Computed values

tetragonal Li2S4SiSn (space group No. 121)
functional: r2SCANh
computed min. direct gap: 2.70 eV
bandgap calculated with spin–orbit coupling (SOC): 2.46 eV
theoretical density: 3.03 g/cc
energy above the convex hull of competing phases: 34 meV atom⁻¹

tetragonal AsCdK (space group No. 129)
functional: GLLB-SC
computed minimum direct gap minus fundamental gap from GLLB-SC: 0.00 eV

tetragonal BFe5Ge2(100) (space group No. 140)
functional: r2SCAN
specific surface energy: 1.44 J/m²

Li11TiBi5 (space group Cm)
functional: r2SCAN
net magnetization: 0.00 Bohr magnetons per atom

monoclinic CuFeO6Pr2 (space group No. 14)
functional: r2SCANh
remark: 4f levels left out
band gap calculated with the r2SCANh hybrid functional: 1.19 eV

Sc4Te3 (space group I-43d), (211) surface
functional: r2SCAN
specific surface energy: 0.83 J/m²

monoclinic BRb3S3 (space group No. 14)
functional: r2SCAN
theoretical density: 2.85 g/cc
energy above the convex hull of competing phases: -117 meV atom⁻¹
E_coh per atom: 3.69 eV/atom

SrZrSe3 (space group Pnma)
functional: HSE06+D3
computed VBM–CBM gap: 0.61 eV

hexagonal Ta3Te4(10-10) (space group No. 176)
functional: r2SCAN+rVV10
specific surface energy: 0.65 J/m²

pyrochlore Lu2O7V2 (space group No. 227)
functional: r2SCAN
largest atomic magnetic moment: 0.83 Bohr magnetons
μ0M: 0.19 T
FM stabilisation energy against the most favourable competing order: 9 meV per magnetic atom
experimental value: ordered moment = 0.97 μB (powder, for V, 5 K, SQUID saturation moment per V), net moment = 0.176 μB/atom (at 5 K, by magnetisation measurements, on a polycrystal)

tetragonal B2O4Pd (space group No. 122)
functional: r2SCAN0
computed min. direct gap: 4.19 eV
theoretical density: 5.00 g/cc
energy above the convex hull of competing phases: -56 meV atom⁻¹
experimental value: density = 4.92 g/cm³ (CuB2O4 type, single crystal, calculated from lattice parameters, X-ray)

tetragonal Cu5GeP (space group No. 123)
functional: r2SCAN
theoretical density: 7.77 g/cc
energy above the convex hull of competing phases: 34 meV atom⁻¹
E_coh per atom: 3.84 eV/atom
density of states at the Fermi level: 0.26 per eV per atom